Computed values

When In2Te2S in Cm, monoclinic is calculated with DFT (LDA) (remark: doubtful: it includes the strain energy of another functional's geometry), the E_form is -0.34 eV/atom.

When Ga2Al2AsSb3 in R3m, rhombohedral is calculated with DFT-PBEsol, the cell parameter a is 4.255 Å and the lattice parameter c is 41.71 Å.

We ran DFT (LDA) on ordered W0.5Mo0.5O3 in Pm, monoclinic (remark: doubtful) and found that its me* is 0.81 m0.

We ran AM05 on a (010)-oriented M'-YTaO4 surface in P2/c, monoclinic (film thickness 16.3 Å) and found that its electron affinity is 3.33 eV.

When a 2D slab of HfSnS2Se2 in Pm, monoclinic (2 monolayers) is calculated with PBE+D3(BJ), the average distance from each atom to its closest neighbor is 2.579 Å, the distance between the outermost atomic planes is 9.150 Å and the average interlayer distance d is 6.042 Å.

When a (11-20)-oriented CdSiCTe surface in R3m, rhombohedral (film thickness 5.8 Å) is calculated with DFT-r2SCAN, the average distance from each atom to its closest neighbor is 2.058 Å, the film thickness t from the outermost nuclear positions is 4.252 Å and the shortest interatomic distance is 1.717 Å.

We ran DFT-r2SCAN on KCrF3 in C2/m and found that its max. atomic spin moment ms is 3.731 Bohr magnetons. Experiment gives it an ordered moment of 3.34 μB (for Cr, at 10 K, by neutron diffraction, on a polycrystal).

When the (010) face of sinoite (Si2N2O) (film thickness 11.1 Å) is calculated with r²SCAN+D4, the valence band maximum below the vacuum level is 6.79 eV.

We ran DFT-r2SCAN on a (010)-oriented CdHgZnTe3 surface in Imm2, orthorhombic (film thickness 4.5 Å) and found that its calculated smallest valence-to-conduction band gap at the same k-point is 1.832 eV.

When BaAl4 in I4/mmm, tetragonal is calculated with DFT-PBE (remark: doubtful: it includes the strain energy of another functional's geometry), the E_form is -0.25 eV/atom. As measured, it has a formation enthalpy of -28 kcal/mol, or -0.243 eV/atom (298 K).

We ran DFT (LDA) on the (11-20) surface of CdZnSe2 in R3m (4.1 Å film) and found that its valence band maximum below the vacuum level is 5.92 eV.

When the In_Ti defect (site 1 of 2) in HfZrTi2O8 in Pmm2, orthorhombic (substitution level 1/4) is calculated with vdW-DF-cx, the calculated largest spacing between adjacent energy levels near the Fermi level is 2.223 eV and the calculated energy of the lowest unoccupied state relative to the highest occupied state is 0.000 eV.

We ran DFT-r2SCAN on a 2D slab of BiSbSeTe2 in R3m, rhombohedral (1-layer) and found that its me* is 0.11 m0.

We ran PET-OMAD-S (machine-learned potential) on CaHgAs in P-62m, hexagonal and found that its VRH shear modulus G is 9.75 GPa, its Young's modulus (Voigt–Reuss–Hill average) is 27.54 GPa, its elastic constant C11 is 65.52 GPa, its elastic constant C12 is 57.43 GPa, its elastic constant C13 is 34.62 GPa and its elastic constant C33 is 87.67 GPa.

When a (001)-oriented MnP-type NiSi surface (film thickness 8.3 Å) is calculated with DFT-PBE, the workfunction is 4.40 eV. Experiment gives NiSi (Pnma) a work function of 4.82 eV.

When Sn4Ge3Si5 in Cm is calculated with PBE0, the calculated largest spacing between adjacent energy levels near the Fermi level is 1.342 eV.

We ran r²SCAN+D4 on a 2D slab of ordered In0.5Ga0.5Se in Pmn2_1, orthorhombic (2 monolayers) and found that its valence band maximum below the vacuum level is 5.83 eV.

When a (100)-oriented theta-Al2O3 surface in C2/m, monoclinic (film thickness 5.8 Å) is calculated with PBE0@PBE, the electron affinity is 2.04 eV. Experimentally, Al2O3 (amorphous) has an electron affinity of 3 eV.

When the Zn_Al defect in CuAlSi2N4 in I-4, tetragonal (substitution level 1/4) is calculated with DFT-PBE, the substitution energy is 2.97 eV.

We ran DFT-HSE06 on the As_Se defect in Cd3SeTe2 in Cm, monoclinic (substitution level 1/5) and found that its calculated largest spacing between adjacent energy levels near the Fermi level is 0.888 eV, its calculated energy of the lowest unoccupied state relative to the highest occupied state is 0.075 eV and its max. atomic spin moment ms is 0.164 Bohr magnetons.

We ran DFT-PBEsol on the Cl_C defect in Hf2TiCN2 in P3m1, trigonal (substitution level 1/4) and found that its electronic density of states near the Fermi level (within about 0.4 eV) is 0.329 states/eV per atom.

We ran DFT-PBEsol on PbSe in Cmcm and found that its calculated band gap is 0.65 eV. In the lab, PbSe (halite, Fm-3m) shows a band gap of 0.27 eV.

We ran DFT (LDA) on a sheet of SnPtS2Se2 in C2/m (2 layers) and found that its valence band maximum below the vacuum level is 5.51 eV.

When a 2D slab of HfTaSe4 in P2/m, monoclinic (2 monolayers) is calculated with PBE+D3(BJ), the cleaving energy is 0.56 J/m2.

When Na4AgAu3Te2Se2 in Fmm2, orthorhombic is calculated with DFT-r2SCAN, the E_form is -0.56 eV/atom.

We ran DFT-r2SCAN on a (11-20)-oriented CoNiSi4 surface in R-3m, rhombohedral (film thickness 3.8 Å) (remark: doubtful) and found that its electronic density of states near the Fermi level (within about 0.2 eV) is 0.448 states/eV per atom.

We ran DFT-r2SCAN on Al3InGa2P2Sb4 in C2, monoclinic and found that its E_form is -0.32 eV/atom.

We ran PBEsol+D3 on the (11-20) surface of InGaP2 in P3m1 (4.0 Å film) and found that its calculated smallest valence-to-conduction band gap at the same k-point is 1.974 eV. In the lab, bulk InGaP2 (alloy, F-43m) shows a band gap of 1.9 eV (295 K).

We ran DFT-PBE on a (110)-oriented IrNiCuAl3 surface in P4mm, tetragonal (film thickness 4.2 Å) and found that its E_surf is 1.52 J/m2.

When a sheet of Ge2SiH is calculated with DFT-PBEsol, the valence band maximum below the vacuum level is 4.56 eV.

When a neutral S vacancy in beta-NaS in P63/mmc (32-atom cell, S-rich) is calculated with DFT-PBEsol, the E_f is 0.75 eV.

We ran PBE+D3(BJ) on a (110)-oriented 3C-SiC surface (d_slab = 6.2 Å, hydrogen termination) and found that its valence band maximum below the vacuum level is 5.17 eV.